DFT results

According to r2SCAN meta-GGA, the (010) surface of ZnAl31As31Po (Cm) has a surface energy of 0.81 J/m². At the HSE06 hybrid DFT level, KPb4Sn10MoTe16 (P4/mmm) shows a calculated band gap of 0.00 eV. According to r2SCAN meta-GGA, HfSe2S (P21/m) has a magnetic moment of 0.00 μB per atom. According to r2SCAN+U, Rb2V3O8 (P4bm) has a bulk modulus of 39 GPa. At the r2SCAN meta-GGA level, UPt2Si2 (uranium platinum silicide) (P4/nmm) shows a density of 12.97 g/cm³, an energy above competing phases of -102 meV/atom, a cohesive energy of 6.21 eV/atom and a states at Fermi level of 0.48 per eV per atom. At the HSE06 hybrid DFT level, Ca2NF (I41/amd) shows a magnetic moment of 0.00 μB per atom. At the G0W0 with spin-orbit coupling level, Tl2ZnTe2 (thallium zinc telluride) (Ibam) shows a calculated band gap of 1.05 eV. In experiments on SiO2 (quartz, P3121), the band gap is 9.0 eV (approximate). At the HSE06 hybrid DFT level, SiO2 (Im-3m) shows a calculated band gap of 7.24 eV. At the r2SCAN meta-GGA level, Cr8AlGe2C4 (P-6m2) shows a formation energy of 0.02 eV per atom. As measured, Cu2Sc2O5 (Pna21) has a volume of 11.26 Å³/atom (diffraction). According to r2SCAN+U+rVV10, Cu2Sc2O5 (copper scandium oxide) (Pna21) has a volume of 11.1 Å³ per atom. At the r2SCAN+rVV10 level, BaCrP (barium chromium phosphide) (P4/nmm) shows a largest atomic moment of 3.04 μB, a magnetisation of 0.00 T, a size of the spin polarisation at Fermi level of 0.00 % and a lead of parallel spins over the best other order of -277 meV per magnetic atom. Experiment gives Bi2CuO4 (P4/ncc) a volume of 14.96 Å³/atom (30 K, diffraction). At the r2SCAN+U level, Bi2CuO4 (P4/ncc) shows a volume of 15.1 Å³ per atom. At the r2SCAN+rVV10 level, the (110) surface of ScP (F-43m) shows a semilocal electron affinity of 3.69 eV and a semilocal ionisation energy of 5.57 eV. According to DFT (PBEsol), Ta3WNi2N (tantalum tungsten nickel nitride) (Fd-3m) has a shear modulus of 139 GPa and a Young's modulus of 358 GPa. At the r2SCAN+rVV10 level, a neutral Ge vacancy in BiGeTe3 (C2/m) shows a change of the net moment by a vacancy of 0.00 μB. According to r2SCAN meta-GGA, the (110) facet of Li2PdAl intermetallic (F-43m) has a work function of 3.84 eV. At the r2SCAN meta-GGA level, perovskite BaSnO3 shows a formation energy of -2.46 eV per atom. At the r2SCAN meta-GGA level, YScSi (yttrium scandium silicide) (I4/mmm) shows a formation energy of -0.74 eV per atom. At the vdW-DF3-opt2 level, PbSnSeS (Cm) shows a barrier to sliding of 3.64 meV/Å². According to r2SCAN meta-GGA, the (11-1) facet of SrLaMgTaO6 (P21) has a surface energy of 1.44 J/m². At the r2SCAN+rVV10 level, Li3Cd28VSe32 (lithium cadmium vanadium selenide) (R3m) shows a formation energy of -0.74 eV per atom. At the r2SCAN+rVV10 level, HgZn2SiS5 (P1) shows a density of 4.57 g/cm³, an energy above competing phases of 43 meV/atom and a cohesive energy of 3.38 eV/atom. At the r2SCAN meta-GGA level, Nd2Ir (Pnnm) shows a formation energy of -0.62 eV per atom. According to HSEsol, Ca7Ag16CdTe16 (calcium silver cadmium telluride) (P-3m1) has a calculated band gap with spin-orbit coupling of 0.34 eV, a density of 6.53 g/cm³ and an energy above competing phases of 13 meV/atom. At the r2SCAN meta-GGA level, YFe11Ge (yttrium iron germanide) (P4/nmm) shows a volume of 13.5 Å³ per atom. At the r2SCAN meta-GGA level, PuMg7B16 (plutonium magnesium boride) (P6/mmm) shows a volume of 9.9 Å³ per atom. According to r2SCAN+U, a neutral O vacancy (V_O) in Ca2MgFe(CO3)4 (P-1) has a change of the net moment by a vacancy of 0.00 μB. At the r2SCAN, with faces that a learned potential relaxed and DFT didn't level, Na2Ba3Bi2Zn2Zr2O7 (I4/mmm) shows a formation energy of a 5 nm particle, from slabs that a learned potential relaxed and DFT didn't of -2.268 eV per atom. At the DD-r2SCANH with spin-orbit coupling level, CdZnIn4Se4S4 (P-4) shows a calculated band gap of 2.49 eV. At the r2SCAN (on a learned potential's structures, which DFT didn't relax again where its forces were small, with any size correction from that potential's own relaxations) level, PrClF2 (P21/m) (ion: F, by: vacancy, directions: 1) shows a migration barrier for F by vacancies along the easiest path of 0.08 eV. According to r2SCAN meta-GGA, Ni2GaSi3H (Aem2) (no spin) has a formation energy of -0.13 eV per atom. At the r2SCAN meta-GGA level, TaO (tantalum oxide) (Pm-3m) shows a bulk modulus of 283 GPa.